Calculated properties

SrMg5P4 (P-3m1); HISS; calculated minimum direct band gap: 3.086 eV; harmonic mean of the directional hole effective masses: 0.348 m_e
monoclinic Hf2Mg3N6Ti (C2/m); HSE; calculated minimum direct band gap: 2.019 eV
monoclinic BeLiN (P2_1/c), (0 0 1) face, t_film = 4.7 Å; HISS; calculated minimum direct band gap: 3.053 eV
SrMoO4 (Cmcm); GGA-PBEsol; calculated minimum direct band gap: 3.937 eV
cubic Cu2O (Pn-3m); r²SCAN; calculated minimum direct band gap: 0.794 eV; vs observed: band gap 2.12 eV (cuprite, simple cubic, 300 K, time-resolved two-photon photoemission)
triclinic Br3K (P-1), (0 0 1) face, t_film = 7.0 Å; r²SCAN; calculated minimum direct band gap: 2.478 eV
tetragonal BaBi2Mg2 (I4/mmm); HISS; calculated minimum direct band gap: 1.018 eV; harmonic mean of the directional hole effective masses: 0.175 m_e
monoclinic HfSeTe (Pm), nanosheet, N = 2 layers; HSE12s (remark: doubtful); calculated minimum direct band gap: 0.348 eV
orthorhombic Pb2SSe2Sn (Imm2), (1 0 0) face, t_film = 8.5 Å; GGA-PBEsol; calculated minimum direct band gap: 0.898 eV
AgSbS (Pnma); HSE; calculated minimum direct band gap: 0.925 eV
trigonal Br7Nb3S (P3m1), nanosheet, 1 layer thick; HSE12s; calculated minimum direct band gap: 1.640 eV
orthorhombic ordered InP0.25As0.75 (Pmn2_1), (0 1 0) face, t_film = 17.1 Å; HSE; calculated minimum direct band gap: 1.145 eV